Pd3TlH (Pm-3m): theory against experiment

Lattice constant a
- calculated, r²SCAN: 4.097 Å
- measured: 4.063 Å (X-ray and neutron powder diffraction)